{"compound": "lead sulfide", "space_group": "Fm-3m, cubic", "system": "using the PbSe cell parameters", "method": "GW (G0W0 from PBE)", "computed electronic band gap [eV]": 0.96, "experiment": "unstrained PbS (Fm-3m): band gap = 0.42 eV (300 K)"}
{"compound": "Fe2CoPtB2", "space_group": "Fmm2, orthorhombic", "method": "r²SCAN", "computed electronic band gap [eV]": 0.00}
{"compound": "HgZn4Se4Te", "space_group": "Imm2, orthorhombic", "system": "+2.4% biaxial strain in (001), no Poisson relaxation", "method": "r²SCAN", "computed electronic band gap [eV]": 0.70}
{"compound": "WMoS2Te2", "space_group": "P-6m2, hexagonal", "system": "4 GPa", "method": "HSE06", "remark": "doubtful: the step to a band edge, which was taken from another method's bands, may not hold here", "computed electronic band gap [eV]": 0.28}
{"compound": "InGaAlP3", "space_group": "P3m1", "system": "P3m1 order with 0% unlike pairs", "method": "PBE+D3", "computed electronic band gap [eV]": 1.07}
{"compound": "SrAl2TiO6", "space_group": "I-42m, tetragonal", "method": "r²SCAN", "computed electronic band gap [eV]": 1.73}
{"compound": "TaWMo", "space_group": "I4mm, tetragonal", "method": "PBE", "computed electronic band gap [eV]": 0.00}
{"compound": "Al3GaO6", "space_group": "R3, rhombohedral", "system": "4 GPa", "method": "GW (G0W0 from PBE)", "computed electronic band gap [eV]": 7.58, "experiment": "Al3GaO6 (alloy, R-3c): band gap = 7.88 eV (film, XPS energy-loss onset)"}
{"compound": "Ga3AlN4", "space_group": "Pm, monoclinic", "system": "4 GPa", "method": "GW (G0W0 from PBE)", "computed electronic band gap [eV]": 3.85, "experiment": "Al0.25Ga0.75N (alloy, amorphous): optical gap = 4.1 eV (film, from transmission cutoff near 300 nm, UV-visible transmission)"}
{"compound": "CuAlCl4", "space_group": "P2/m", "method": "HSEsol", "computed electronic band gap [eV]": 3.53, "experiment": "CuAlCl4 (P-42c): optical gap = 4.39 eV (powder, diffuse reflectance)"}
{"compound": "Ga2AlAs3", "space_group": "P3m1, trigonal", "system": "(10-10) in-plane biaxial strain of -1.6%", "method": "HSE06", "computed electronic band gap [eV]": 1.41}
{"compound": "cubic rubidium magnesium fluoride", "method": "PBEsol", "computed electronic band gap [eV]": 7.14}
{"compound": "TaNbO5", "space_group": "Pmm2, orthorhombic", "system": "uniaxial [001] strain of -3%", "method": "HSE06@PBE", "computed electronic band gap [eV]": 3.65}
{"compound": "GaAlSb2", "space_group": "R3m, rhombohedral", "system": "0.5 GPa", "method": "HSE06@PBE", "computed electronic band gap [eV]": 0.73}
{"compound": "fluorite zirconia", "method": "AM05", "computed electronic band gap [eV]": 3.33, "experiment": "band gap = 5.8 eV (cubic fluorite, indirect)"}
{"compound": "InNbN2Br2", "system": "two-dimensional (2D) nanosheet", "method": "PBEsol", "computed electronic band gap [eV]": 1.29}
{"compound": "Ge2SiC", "space_group": "P-6m2", "system": "at 6 GPa", "method": "HSE06", "computed electronic band gap [eV]": 0.00}
{"compound": "Mo2SSe2Te", "space_group": "P3m1, trigonal", "system": "(0001) in-plane biaxial strain of +0.5%", "method": "HSE06@PBE", "computed electronic band gap [eV]": 0.80}
{"compound": "Sc2CCl2", "space_group": "P-3m1, trigonal", "system": "using the Ti2CCl2 cell parameters", "method": "HSEsol", "computed electronic band gap [eV]": 1.12}
{"compound": "CaCu5-type LaCo5", "method": "WC", "computed electronic band gap [eV]": 0.00}
{"compound": "lead zirconate", "space_group": "Pnma, orthorhombic", "method": "HSE06@PBE", "computed electronic band gap [eV]": 3.80}
{"compound": "RuPt4", "space_group": "I4/mmm, tetragonal", "system": "(001) in-plane biaxial strain of -0.75%", "method": "PBE", "computed electronic band gap [eV]": 0.00}
{"compound": "NaSbSeTe", "space_group": "P3m1, trigonal", "method": "HSE06", "computed electronic band gap [eV]": 0.60}
{"compound": "Ge3Si3N8", "space_group": "Pm", "method": "HSE06@PBE", "computed electronic band gap [eV]": 4.42}
{"compound": "In4O4SSe", "space_group": "Pmmm, orthorhombic", "system": "(001) in-plane biaxial strain of -1%", "method": "PBEsol", "computed electronic band gap [eV]": 0.00}
{"compound": "ScSbSeTe2", "system": "two-dimensional (2D) nanosheet, under an in-plane biaxial strain of +2%", "method": "HSE06", "computed electronic band gap [eV]": 1.48}
{"compound": "ZrTiSn2S8", "system": "two-dimensional (2D) nanosheet", "method": "HSE06", "computed electronic band gap [eV]": 1.69}
{"compound": "ZrTiO4", "space_group": "C2/m", "method": "r²SCAN", "computed electronic band gap [eV]": 3.78, "experiment": "ZrTiO4 (alloy, Pbcn): band gap = 3.65 eV (diffuse reflectance at room temperature)"}
{"compound": "Si3Ge5", "space_group": "P-43m, cubic", "method": "GW (G0W0 from PBE)", "computed electronic band gap [eV]": 0.96}
{"compound": "SnSiO4", "space_group": "C2", "system": "-1.5% biaxial strain in the (100) plane", "method": "HSE06@PBE", "computed electronic band gap [eV]": 4.68}
{"compound": "Ga2AlP2Sb", "space_group": "P3m1, trigonal", "method": "mBJ", "computed electronic band gap [eV]": 0.48}
{"compound": "MgZnSn2O6", "space_group": "R3, rhombohedral", "method": "HSE06@PBE", "computed electronic band gap [eV]": 3.76}